Computed values

crystal & space group & system & expt. & theory & remark & result \\
\hline
TmRbBr$_4$ & C2/c, No. 15 & - & - & PBE0 & 4f levels left out & band gap by PBE0 6.12 eV \\
ordered Mg$_{0.75}$Hg$_{0.25}$S & P-43m, No. 215 & - & - & hybrid DFT (HSE06) & - & calculated least direct gap 2.98 eV \\
(001)-oriented Pd$_8$MgH$_6$ surface & P-1, No. 2 & - & - & DFT (r2SCAN) & - & surface energy 0.68 J/m² \\
Fe$_2$CuLi$_3$O$_6$ & C2/m, No. 12 & - & - & DFT (r2SCAN) & - & density 4.54 g/cm³; energy above competing phases 51 meV/atom; cohesive energy 4.58 eV/atom \\
Nb15PtC8 & Cm & - & - & DFT (r2SCAN) & - & volume 14.0 Å³ per atom \\
ScCu4In & F-43m & - & - & DFT (r2SCAN) & - & adsorption energy of S by r2SCAN -2.571 eV \\
Ca$_2$SiSe$_4$ & Pnma, No. 62 & - & - & DFT (r2SCAN) & - & formation energy -1.55 eV per atom \\
1T-platinum ditelluride & - & - & PtTe2 (1T monolayer, P-3m1): band gap = 0.51 eV (monolayer, film, scanning tunneling spectroscopy) & optB88-vdW & - & calculated band gap 0.00 eV \\
Pt$_2$USi & Pnma, No. 62 & - & - & DFT (r2SCAN) & - & volume 18.0 Å³ per atom \\
Sm2Ru & Pnma & - & - & DFT (r2SCAN) & - & density 8.89 g/cm³; energy above competing phases 35 meV/atom; states at Fermi level 0.64 per eV per atom \\
ordered Hg$_{0.25}$Zn$_{0.75}$Te & Pmn2$_1$, No. 31 & point defect As$_{i}$ & - & the study of a defect in DD-RSH-CAM (with r2SCAN+rVV10's lattice and size correction) & - & defect's donor level by DD-RSH-CAM, below the conduction-band bottom 1.11 eV; defect's acceptor level by DD-RSH-CAM, above the valence-band top 1.11 eV; defect's deepest level by DD-RSH-CAM, from the nearer band edge 0.98 eV \\
Ni$_2$LaGeSb & P4/nmm, No. 129 & - & - & DFT (r2SCAN) & - & density 8.05 g/cm³; energy above competing phases 10 meV/atom; cohesive energy 4.68 eV/atom; states at Fermi level 0.45 per eV per atom \\
MgCuF$_5$ & C2/c, No. 15 & - & - & DFT (r2SCAN) & - & largest atomic moment 1.22 μB; magnetisation 0.00 T; lead of parallel spins over the best other order -68 meV per magnetic atom \\
(0001)-oriented Al$_2$Hf$_5$C$_3$ surface & R-3m, No. 166 & - & - & DFT (r2SCAN) & - & adsorption energy of H by r2SCAN -1.57 eV \\
ordered Rb$_{0.75}$Na$_{0.25}$O$_2$ & I-42m, No. 121 & - & - & r2SCAN+rVV10 & - & volume 18.1 Å³ per atom \\
Ba2AuInO4 & P4/mmm & - & - & r2SCAN+rVV10 & - & bulk modulus 98 GPa \\